Computed values

Formula	Symmetry	Functional	λe-ph	lab value
Ti₃WC₄	No. 166	linear response in PBEsol	0.61	-
BaIr2C	P4/mmm	linear response in PBEsol	0.49	-
cubic Laves phase ThOs₂	-	linear response in PBEsol	0.79	-
Ca₃Al₂Si₄	No. 164	linear response in PBEsol	0.60	-
CuAu-type MgIn	-	linear response in r²SCAN	0.49	-
Pd2AgH2	P-3m1	linear response in r²SCAN	0.48	-
PdBi₂	No. 225	linear response in PBEsol	0.28	PdBi2 (alpha, monoclinic centrosymmetric, C2/m): electron–phonon coupling constant = 0.54 (single crystal, by McMillan's formula, heat capacity with McMillan analysis)
Ac₂RhTl₄In₄	No. 123	linear response in PBEsol	0.41	-
Hf₂NS	No. 194	linear response in PBEsol	0.64	-
Cu₂SeS	No. 156	linear response in PBEsol	0.62	-
LiPdH	No. 123	linear response in r²SCAN	0.25	-
epsilon-zirconium dihydride	-	linear response in PBEsol	0.19	-